{"formula": "ZnS", "sg": "P3m1", "case": "-1.2% uniaxial strain along [0001]", "xc": "SevenNet-0 (machine-learned potential)", "average volume per atom [Å^3/atom]": 20.1, "measured": "unstrained ZnS (16-layer polytype, P63mc): volume 19.78 Å³/atom (diffraction)"}